Comparing methods with experiment: highest zone-center phonon (calculated without LO-TO splitting)

### trigonal Te
| source | value | notes |
|---|---|---|
| r2SCAN+D3(BJ)-ATM | 139.9 cm⁻¹ | calculated |
| r²SCAN | 142.2 cm⁻¹ | calculated |
| PBE | 129.7 cm⁻¹ | calculated |
| r2SCAN+rVV10 | 136.9 cm⁻¹ | calculated |
| PBE+D3+SOC | 128.6 cm⁻¹ | calculated |
| PBEsol+D4 | 126.1 cm⁻¹ | calculated |
| LDA | 124.6 cm⁻¹ | calculated |
| PET-MAD-S 1.6 (machine-learned potential) | 137.8 cm⁻¹ | calculated |
| measured | 142 cm⁻¹ | Raman |
| measured | 141.2 cm⁻¹ | powder, Raman |
| measured | 141 cm⁻¹ | Raman at room temperature |
| measured | 140 cm⁻¹ | trigonal, 300 K, Raman scattering |

### HoMnO3 (Pnma)
| source | value | notes |
|---|---|---|
| r2SCAN+U | 626 cm⁻¹ | calculated |
| measured | 615 cm⁻¹ | powder, polarized micro-Raman at room temperature |

### AgReO4 (I41/a)
| source | value | notes |
|---|---|---|
| r2SCAN+rVV10 | 955 cm⁻¹ | calculated |
| r²SCAN | 958 cm⁻¹ | calculated |
| PBEsol | 912.7 cm⁻¹ | calculated |
| measured | 943 cm⁻¹ | powder, Raman |

### cubic double perovskite Ba2ZnWO6
| source | value | notes |
|---|---|---|
| PET-OMAD-S (machine-learned potential) | 803.1 cm⁻¹ | calculated |
| r2SCANh | 831 cm⁻¹ | calculated |
| r2SCAN0 | 856 cm⁻¹ | calculated |
| PBEsol | 809.6 cm⁻¹ | calculated |
| MACE-MPA-0 (machine-learned potential) | 776.2 cm⁻¹ | calculated |
| r²SCAN | 813.4 cm⁻¹ | calculated |
| BEEF-vdW | 773.2 cm⁻¹ | calculated |
| HSE06 | 837 cm⁻¹ | calculated |
| measured | 822 cm⁻¹ | powder, Raman |

### monoclinic perovskite BiMnO3 (C2/c)
| source | value | notes |
|---|---|---|
| LDA | 554 cm⁻¹ | calculated |
| r2SCAN+D4 | 555 cm⁻¹ | calculated |
| PBEsol | 527 cm⁻¹ | calculated |
| PET-OMat, harmonic, on a structure that the potential relaxed and DFT didn't | 551 cm⁻¹ | calculated |
| r2SCAN+rVV10 | 558 cm⁻¹ | calculated |
| rev-vdW-DF2 | 520 cm⁻¹ | calculated |
| PBE | 506 cm⁻¹ | calculated |
| SCAN | 586 cm⁻¹ | calculated |
| measured | 637.4 cm⁻¹ | 300 K, Raman scattering |

### cubic Y2O3 (Ia-3)
| source | value | notes |
|---|---|---|
| r2SCANh | 599 cm⁻¹ | calculated |
| HSE06 | 595.5 cm⁻¹ | calculated |
| SevenNet-l3i5 (machine-learned potential) | 567.1 cm⁻¹ | calculated |
| r²SCAN | 591.6 cm⁻¹ | calculated |
| PBEsol | 583.5 cm⁻¹ | calculated |
| LC-ωPBE+SOC | 606.2 cm⁻¹ | calculated |
| measured | 592 cm⁻¹ | powder, Raman |

### ZrSiS (P4/nmm)
| source | value | notes |
|---|---|---|
| r²SCAN | 344 cm⁻¹ | calculated |
| PBE | 343.3 cm⁻¹ | calculated |
| HSE06 | 345 cm⁻¹ | calculated |
| PBE0 | 348 cm⁻¹ | calculated |
| PBEsol | 364.9 cm⁻¹ | calculated |
| revPBE+D3 | 384 cm⁻¹ | calculated |
| PET-OMat, harmonic, on a structure that the potential relaxed and DFT didn't | 335 cm⁻¹ | calculated |
| HSE06+D3 | 372 cm⁻¹ | calculated |
| measured | 347 cm⁻¹ | tetragonal PbFCl-type, single crystal, 300 K, Raman spectroscopy |

### CuWO4 (P-1)
| source | value | notes |
|---|---|---|
| r²SCAN | 954 cm⁻¹ | calculated |
| measured | 905.9 cm⁻¹ | single crystal, Raman scattering |
| measured | 906 cm⁻¹ | single crystal, Raman scattering |